{"compound": "LuLiCl4", "space_group": "P2/c", "method": "r2SCAN+rVV10", "volume [Å³/atom]": 23.2}
{"compound": "SnIn2PtIr2Y3", "space_group": "Amm2", "method": "r²SCAN", "volume [Å³/atom]": 21.3}
{"compound": "Co2AsTe", "space_group": "P-6m2", "method": "r²SCAN", "volume [Å³/atom]": 16.6}
{"compound": "Ga3Ti4Zr2N3", "space_group": "C2/c", "method": "r²SCAN", "volume [Å³/atom]": 13.7}
{"compound": "AlCu4Zr", "space_group": "F-43m", "method": "r²SCAN", "volume [Å³/atom]": 13.8}
{"compound": "Ca8P5", "space_group": "Amm2", "method": "r2SCAN+rVV10", "volume [Å³/atom]": 25.3}
{"compound": "ZnRh3Y2", "space_group": "P6_3/mmc", "method": "r²SCAN", "volume [Å³/atom]": 17.7}
{"compound": "TiPuO5", "space_group": "C2/m", "method": "r²SCAN", "volume [Å³/atom]": 12.9}
{"compound": "BeBaO2", "space_group": "P3_121", "method": "r²SCAN", "volume [Å³/atom]": 13.9}
{"compound": "Sr3ScZn4", "space_group": "P4/mmm", "method": "r²SCAN", "volume [Å³/atom]": 25.9}
{"compound": "Sn2CuAgS4", "space_group": "Fmm2", "method": "r²SCAN", "volume [Å³/atom]": 22.8}
{"compound": "Zr3Ga5", "space_group": "Cmcm", "method": "r²SCAN", "volume [Å³/atom]": 17.7}
{"compound": "Sn3AuPd4La2", "space_group": "P-4m2", "method": "r²SCAN", "volume [Å³/atom]": 22.4}
{"compound": "Cu5Zr3", "space_group": "P4/mmm", "method": "r²SCAN", "volume [Å³/atom]": 15.8}
{"compound": "Pt4Pd2La2Si", "space_group": "I4/mmm", "method": "r²SCAN", "volume [Å³/atom]": 18.9}
{"compound": "GaTl3K2Br6", "space_group": "C2/m", "method": "r2SCAN+rVV10", "volume [Å³/atom]": 34.6}
{"compound": "PdAg6Br12", "space_group": "R-3", "method": "r2SCAN+rVV10", "volume [Å³/atom]": 26.2}
{"compound": "Ga10RhLa2", "space_group": "I4/mmm", "method": "r²SCAN", "volume [Å³/atom]": 19.4}
{"compound": "Rb2ScSi4O10F", "space_group": "P21/m", "method": "r²SCAN", "volume [Å³/atom]": 14.7, "experimental value": "volume 14.59 Å³/atom (298 K, diffraction)"}
{"compound": "Y3GaS", "space_group": "P21/m", "method": "r2SCAN+rVV10", "volume [Å³/atom]": 25.5}
{"compound": "Co3La", "space_group": "Pmmn", "method": "r²SCAN", "volume [Å³/atom]": 18.0}
{"compound": "MoAgRbBr6", "space_group": "C2/c", "method": "r2SCAN+U+rVV10", "volume [Å³/atom]": 34.4}
{"compound": "GaSnIrS2", "space_group": "Cm", "method": "r²SCAN", "volume [Å³/atom]": 19.9}
{"compound": "C26H24N2NiO2S4", "space_group": "P-1", "method": "r2SCAN+rVV10", "volume [Å³/atom]": 10.1}